First-principles data

According to GGA-PBEsol, Pd12AuGe3 (space group #123) has a density of electronic states g(E) within roughly 0.4 eV on either side of the Fermi level of 0.790 states/eV per atom.
At the r2SCAN meta-GGA level, Zn2CdO3 (space group #36) shows a density ρ of 6.100 g/cm3, a mean NN distance of 2.010 Å, a unit-cell parameter a of 10.14 Å, a cell parameter along the b axis of 5.851 Å, a lattice parameter c of 5.342 Å and a ⟨dNN⟩ (O site, 4-fold coordination) of 2.056 Å.
At the SCAN+rVV10 level, ordered Ba0.5Sr0.25Ca0.25S (space group #10) shows a directionally averaged hole effective mass (harmonic mean) of 0.624 m_e.
According to PBEsol+DMFT, CoNiPd4 (space group #38) has a maximum PM-phase persistent d-shell moment of 1.913 μ_B and a maximum instantaneous local moment of a d shell of 2.025 μ_B.
At the DFT-LDA level, CoPt (space group P4/nmm) (remark: without LO-TO splitting) shows a top zone-centre optical mode of 274 cm-1.
According to LDA+SOC, Hf3Co6B3Si2Ge (space group #42) has a density of electronic states g(E) within roughly 0.4 eV on either side of the Fermi level of 0.506 states/eV per atom.
At the MACE-MPA-0 (machine-learned potential) level, MnPd5Ni6 (space group #25) shows an atomic volume of 13.2 Å^3/atom.
At the HSE06+D3 level, C13H12N2O2 (space group P-1) (+1.6% biaxial strain in the (001) plane) (remark: doubtful: a label or description may not fit the structure that was computed) shows a distance from carbon to the furthest atom in its first coordination sphere of 1.516 Å.
At the r2SCAN meta-GGA level, C10H4Cl2N2S (space group #2) (P = 6 GPa) shows a calculated minimum vertical band gap of 1.239 eV.
At the EV93 level, Mg2MnCdSeTe3 (space group #6) (remark: not the ground state) shows a net spin moment of 0.63 Bohr magnetons per atom.
According to HSE06 hybrid DFT, ordered Hg0.25Cd0.75Se0.75Te0.25 (space group #156) (at the lattice parameters of HgZn3Se3Te) has a calculated bandgap energy of 0.65 eV.
At the MACE-MPA-0 (machine-learned potential) level, Cd2SeTe (space group P3m1) shows an E_f of -0.55 eV per atom.
According to PET-MAD-S 1.6 (machine-learned potential), La2ZnSb4 (space group #115) has an atomic volume of 28.8 Å^3/atom.
At the WC level, CoGe4 (space group #152) (at the lattice parameters of RuGe4) shows a density of electronic states g(E) within roughly 0.4 eV on either side of the Fermi level of 0.302 states/eV per atom.
At the MACE-MPA-0 (machine-learned potential) level, ordered HgMnS0.5Te1.5 (space group #47) shows a GH of 18.09 GPa, a Young's modulus (Voigt–Reuss–Hill average) of 48.33 GPa, a Poisson's ratio (Voigt–Reuss–Hill average) of 0.336, a polycrystalline longitudinal elastic wave velocity vl of 3.138 km/s, a transverse sound velocity vt of the polycrystalline aggregate of 1.559 km/s and a Debye temperature derived from elastic moduli of 176.2 K.
At the vdW-DF3-opt2 level, KNbSe3 (space group #221) shows an atomic volume of 26.2 Å^3/atom.
According to r2SCAN meta-GGA, PdNi2BiIn6 (space group #6) has an atomic volume of 22.4 Å^3/atom.
At the DFT-LDA level, Hf6InGaN (space group #216) shows a density of electronic states g(E) within roughly 0.2 eV on either side of the Fermi level of 0.879 states/eV per atom.
At the r2SCAN+rVV10 level, ordered PbSe0.5Te0.5 (space group #31) shows an E_f of -0.56 eV per atom.
At the GGA-PBEsol level, BaLiSeF (space group #129) shows an E_f of -2.50 eV per atom.
At the MN15 level, thortveitite-type Mn2V2O7 shows a maximum spin magnetic moment on a single atom of 4.564 μ_B. In the lab, Mn2V2O7 (alpha, triclinic, P-1) shows an ordered moment of 5.19 μB (single crystal, for Mn, 4 K, single-crystal neutron diffraction refinement).
According to DFT-LDA, ScInTe3 (space group #36) (remark: doubtful: it includes the strain energy of another functional's geometry) has an E_f of -0.73 eV per atom.
According to MACE-MPA-0 (machine-learned potential), Nb4Al3Mo2 (space group P-3m1) has an E_f of -0.14 eV per atom.
At the GGA-PBEsol level, Cs2KIrO6 (space group #225) shows a minimum optical phonon frequency ω_min at the Γ point (imaginary modes negative) of 61.90 cm-1.
At the PET-OMat-S (machine-learned potential) level, Ag2Cu3 (space group #166) shows an E_f of 0.10 eV per atom.
According to DFT-LDA, MnRhAsO (space group #59) (parallel spin configuration) has a net spin moment of 0.75 Bohr magnetons per atom.
According to r2SCAN meta-GGA, LuPt2Al2 (space group #129) (uniaxially strained by -1% along [110]) has a unit-cell parameter a of 4.064 Å, a lattice parameter c of 10.71 Å, a density ρ of 11.62 g/cm3, a mean NN distance of 2.588 Å, a minimum distance from Al to its nearest neighbors of 2.428 Å and a distance from aluminum to the furthest atom in its first coordination sphere of 2.529 Å.
At the rVV10 level, C2H12Ga2N2 (space group #14) shows a calculated bandgap energy of 4.53 eV.
At the GGA-PBEsol level, YRu2NiGa4 (space group R-3m) shows an E_f of -0.45 eV per atom.
According to TPSS, InAs (space group #187) has a density of electronic states g(E) within roughly 0.2 eV on either side of the Fermi level of 0.541 states/eV per atom.
At the r2SCAN meta-GGA level, Zr4Co3NiSi4 (space group #121) ((001) in-plane biaxial strain of +1.5%) shows a density of electronic states g(E) within roughly 0.4 eV on either side of the Fermi level of 0.787 states/eV per atom, a spin polarization near the Fermi level of -48.27 % and a maximum spin magnetic moment on a single atom of 0.839 μ_B.
At the r2SCAN-L level, AgFeO2 (space group P63/mmc) (spins up-up-down-down) shows a net spin moment of 0.00 Bohr magnetons per atom.